First-principles data

L12 TiCo3 (Pm-3m) | PBEsol (remark: doubtful) | density of states within about 0.2 eV of the Fermi level 1.284 states/eV per atom | spin polarisation near the Fermi level -47.69 %
aluminum nitride, sheet, uniaxially strained by -1.6% along a shortest lattice vector | PBE | ionization energy 5.3 eV
TiO2(B) (C2/m) | GW (G₀W₀@PBE) | calculated smallest direct gap 4.639 eV; vs measured: TiO2 (anatase, I41/amd): smallest direct gap 3.98 eV (experiment quoted from earlier work)
orthorhombic BaPbTi2O6 (barium lead titanium oxide) (Amm2) | SCAN | volume 13 Å³/atom